the RPA on the volume (on PBEsol's orbitals) predicts that LiCuF2 [R-3m] has a V_0 (RPA) of 10.78 Å³ per atom.
the RPA on the volume (on PBEsol's orbitals) predicts that K2PdBr2Cl2 [Cmmm] has a V_0 (RPA) of 30.33 Å³ per atom.
the RPA on the volume (on PBEsol's orbitals) predicts that Rb3TlF6 [I4/mmm] has a V_0 (RPA) of 22.82 Å³ per atom. Measurements on Rb3TlF6 (I4/mmm) find a volume of 20.11 Å³/atom (diffraction).
the RPA on the volume (on PBEsol's orbitals) predicts that Cs2S2 [Immm] has a V_0 (RPA) of 41.91 Å³ per atom. In experiments on it, the volume is 43.97 Å³/atom (diffraction).
the RPA on the volume (on PBEsol's orbitals) gives ScZrTi2N5 [Cm] a V_0 (RPA) of 12.39 Å³ per atom.
the RPA on the volume (on PBEsol's orbitals) gives Ba2AsBr [R-3m] a V_0 (RPA) of 38.04 Å³ per atom.
the RPA on the volume (on PBEsol's orbitals) gives LiBeP [P4/nmm] a V_0 (RPA) of 12.90 Å³ per atom. As measured, it has a volume of 13.15 Å³/atom (diffraction).
the RPA on the volume (on PBEsol's orbitals) gives ordered Cs0.8K0.2Br [R-3m] a V_0 (RPA) of 37.52 Å³ per atom.
the RPA on the volume (on PBEsol's orbitals) gives Na2TiTeO6 [R3] a V_0 (RPA) of 12.43 Å³ per atom.
the RPA on the volume (on PBEsol's orbitals) gives Fr2SnAs2 [Ibam] a V_0 (RPA) of 40.82 Å³ per atom.
the RPA on the volume (on PBEsol's orbitals) predicts that parakeldyshite (Na2ZrSi2O7) has a V_0 (RPA) of 12.50 Å³ per atom. Experiment gives it a volume of 12.61 Å³/atom (diffraction).
the RPA on the volume (on PBEsol's orbitals) predicts that Be2PdS3 [P-4m2] has a V_0 (RPA) of 15.70 Å³ per atom.
the RPA on the volume (on PBEsol's orbitals) gives Na2O2 [P-62m] a V_0 (RPA) of 12.35 Å³ per atom. Measurements on it find a volume of 12.48 Å³/atom (diffraction).
the RPA on the volume (on PBEsol's orbitals) predicts that potassium lead tribromide (KPbBr3) [Cmcm] has a V_0 (RPA) of 33.90 Å³ per atom.
the RPA on the volume (on PBEsol's orbitals) gives FrAtBr [I4/mmm] a V_0 (RPA) of 51.71 Å³ per atom.
the RPA on the volume (on PBEsol's orbitals) gives CsLaTe2 [R-3m] a V_0 (RPA) of 42.53 Å³ per atom.